DFT results

r²SCAN+D3(BJ) gives ordered Ta₀.₅Nb₀.₅S₂ (Pm) an average volume per atom of 19.4 Å³/atom. PBEsol predicts that Sr₂FeTaO₆ (Fm3̄m) has an E_form of -2.68 eV atom⁻¹. HSE06 gives TaW₃Mo₄Ru₄Pt₄ (Immm) (-1.5% biaxial strain in the (001) plane) (remark: doubtful) an energy difference ΔE with respect to the unstrained lattice of 12.56 meV per atom. HISS predicts that Zr₂TiCo₂Si₃ (Cmc2₁) (-1% biaxial strain in the (001) plane) has an average volume per atom of 14.3 Å³/atom. PBEsol gives ordered Hg₀.₃₇₅Zn₀.₆₂₅S₀.₇₅Se₀.₂₅ (P3m1) an E_form of -0.51 eV atom⁻¹. r²SCAN gives Cd₂SnO₄ (dicadmium stannate) (C2/m) an average volume per atom of 13.4 Å³/atom. Measurements on Cd2SnO4 (Pbam) find a volume of 12.51 Å³/atom (diffraction). WC predicts that CaAu₂ (P6/mmm) (remark: doubtful) has an average Fermi velocity of 8.846 10⁵ m/s. AM05 gives Cs2InSb (P21/m) (-1% uniaxial strain along [010]) a directionally averaged hole effective mass (harmonic mean) of 0.930 m0, an energy difference ΔE with respect to the unstrained lattice of 0.391 meV per atom and a uniaxial stress (tension positive) of -0.265 GPa. LDA predicts that zincblende lead monotelluride (remark: doubtful: the gap is so narrow that the bands may be inverted) has an electron effective mass m* of 0.45 m0. When PbTe (halite, Fm-3m) is measured, the electron mass is 0.21 m_e (density-of-states). SOGGA gives La4GePTe2 (Cmmm) a mean density of states in a window of roughly ±0.4 eV centred on EF of 0.393 states/eV per atom. MACE-MPA-0 (machine-learned potential) predicts that Mn₂Cr₃GaS₈ (R3̄m) (remark: not the ground state) has an E_form of -0.67 eV atom⁻¹. r²SCAN gives ordered Na₀.₅Li₀.₅RuSe₃ (C2) a mean density of states in a window of roughly ±0.2 eV centred on EF of 0.220 states/eV per atom. HISS gives ordered Ba₀.₅Ca₀.₅O (P4/mmm) a theoretical minimum vertical band gap of 4.182 eV, a G_Hill of 51.99 GPa, a Young's modulus E in the Hill approximation of 131.6 GPa, an elastic tensor component C11 of 159.9 GPa, an elastic tensor component C12 of 62.55 GPa and an elastic tensor component C13 of 56.47 GPa. r²SCAN predicts that Ni3Pt4Cu (P4/mmm) (at 10 GPa) has a mean density of states in a window of roughly ±0.2 eV centred on EF of 0.830 states/eV per atom, a spin polarization around the Fermi energy of -55.35 % and a maximum spin magnetic moment on a single atom of 0.962 Bohr magnetons. LDA predicts that C₁₆H₂₈N₂S₂Zn (C2) has an E_form of -0.25 eV atom⁻¹. PBEsol gives AgFeS2 (P63/mmc) (remark: doubtful) a mean density of states in a window of roughly ±0.2 eV centred on EF of 0.936 states/eV per atom. LDA predicts that CoPt2Ni3Si6 (P4mm) (+1% uniaxial strain along [110]) has a theoretical energy band gap of 0.00 eV. HSE06 predicts that CoAs₂O₆ (P3̄1m) (remark: doubtful: it includes the strain energy of another functional's geometry) has an E_form of -1.40 eV atom⁻¹. HSE12 predicts that Ba₂SrY₃Ag₃Ga₃ (Imm2) has an average volume per atom of 27.8 Å³/atom. SevenNet-l3i5 (machine-learned potential) gives CaBi2TiO6 (P-6m2) (remark: without LO-TO splitting) a highest optical phonon frequency at Γ of 685 cm-1. r²SCAN gives Pb₂Sn₂MgTe₅ (R3m) a calculated density of 6.774 g/cm^3, a mean nearest-neighbour (NN) spacing of 3.146 angstrom, an a-axis length of 4.494 angstrom, a c-axis lattice parameter of 55.24 angstrom and an average of the 6 shortest interatomic distances from the Te site of 3.184 angstrom. PBEsol gives Y₂FeCo₃ (R3̄m) an a-axis length of 5.111 angstrom, a c-axis lattice parameter of 11.78 angstrom, a calculated density of 7.674 g/cm^3 and a mean nearest-neighbour (NN) spacing of 2.586 angstrom. r²SCAN gives Co₆RhNi (Pmm2) a theoretical energy band gap of 0.00 eV. optPBE-vdW predicts that MnInF₆ (R3̄m) has a theoretical energy band gap of 0.00 eV.